First-principles data

HSE06@PBE gives InGaS3 (R3c) (sheared by +3% between the [11-20] and [1-100] axes) (remark: doubtful: the step to a band edge, which was taken from another method's bands, may not hold here) a theoretical band gap of 0.9 eV. In experiments on unstrained InGaS3 (P61), the band gap is 2.73 eV (imaging spectroscopic ellipsometry).
PBE gives LaAlO3 (LAO) (I4/mcm) (-1% [001] uniaxial strain) a mean transverse strain of 0.293 %.
r²SCAN predicts that a 2D sheet of ZrPtS2Se2 (-0.75% equibiaxial in-plane strain) has a lowest optical phonon at the zone centre (negative if imaginary) of 72.63 cm⁻¹.
PBE gives LiAg2Sb (Fm-3m) a density of states within about 0.2 eV of the Fermi level of 0.118 states/eV per atom.
PBE gives Pd3Cu (Cmmm) (+1.6% biaxial strain parallel to (001)) a theoretical band gap of 0.0 eV.
r²SCAN gives willemite-II silicon nitride (I-43d) a theoretical band gap of 4.7 eV. In the lab, Si3N4 (amorphous) shows a band gap of 5.0 eV (approximate value).
PBE predicts that Pb2ZrHfO6 (R3m) (-0.8% [0001] uniaxial strain) has an energy relative to the unstrained cell of 0.527 meV/atom and a uniaxial stress, positive in tension of -1.193 GPa.
PBE gives Zr2Nb3N5 (R-3m) a volume of 11 Å³ per atom.
PET-OMat-S (machine-learned potential) predicts that Hg2AsCl (R3m) has an energy of formation of -0.2 eV per atom.
PBE gives SnSi7C8 (Pm) (+2.25% shear strain between [010] and [001]) a static permittivity of 11.
PBE+D4 predicts that In2TeSe (Cm) (-2.4% [100] uniaxial strain) has a theoretical smallest direct gap of 0.321 eV.
PBE predicts that SrMn2As2 (P-3m1) has a density of states within about 0.2 eV of the Fermi level of 0.360 states/eV per atom and a largest spin moment on one atom of 3.377 μB. Experimentally, it has an ordered moment of 3.6 μB (trigonal CaAl2Si2-type, for Mn, neutron diffraction).
RPBE predicts that ScZnTlC2 (P-4m2) (in the ScZnInC2 lattice) (remark: doubtful) has a density of states within about 0.2 eV of the Fermi level of 0.157 states/eV per atom.
GFN1-xTB (tight binding) gives HfSi4C5 (I-4) a shear modulus (Hill average) of 87.85 GPa, a Young's modulus (Hill average) of 226.4 GPa, an elastic constant C11 of 270.4 GPa, an elastic constant C12 of 126.0 GPa and an elastic constant C13 of 137.8 GPa.
rSCAN gives BaAlSiH (P3m1) (+1% biaxial strain in the (0001) plane) a mean electron mass of 0.28 electron masses.
r²SCAN gives KScPb2O6 (Amm2) (at a pressure of 12 GPa) a volume of 14 Å³ per atom.
LDA (VWN) predicts that Heusler Ni2MnSn (Fm-3m) has a net moment of 1.0 μB per atom. Experimentally, it has a saturation moment per atom of 1.05 μB (L2_1 Heusler).
PBEsol predicts that Ti4C3N (Pm-3m) (+3% [001] uniaxial strain, lateral dimensions fixed) has a lowest optical phonon at the zone centre (negative if imaginary) of 258.5 cm⁻¹.
PBEsol gives corundum-type indium(III) oxide (R-3c) an energy of formation of -1.7 eV per atom. In the lab, it shows a formation enthalpy of -925.92 kJ/mol, or -1.9193 eV/atom (α, 298 K).
SevenNet-l3i5 (machine-learned potential) predicts that Cu2HOI (Pnma) (remark: doubtful: it relaxed to a cell whose proportions differ from the given one's by over 8%) has an energy of formation of -0.4 eV per atom.
HSE06@PBE predicts that GaAlN2 (R3m) has a theoretical band gap of 1.3 eV.
PBE+D3 gives trigonal Te (P3121) (+4.5% shear strain between [1-100] and [0001]) (remark: without LO-TO splitting) a top optical phonon of 132 cm⁻¹. Measurements on unstrained Te (P3221) find a highest zone-centre phonon of 141 cm⁻¹ (Raman at room temperature).
PBE gives a sheet of Cu2MnBr6 (+3% biaxial strain in its plane) a net moment of 0.3 μB per atom.
SevenNet-0+D3(BJ) (machine-learned potential) gives SiO2 (P6322) (+2.4% biaxial strain in the (0001) plane, other dimensions held) an energy relative to the unstrained cell of 3.686 meV/atom and a mean in-plane stress, positive in tension of 1.452 GPa.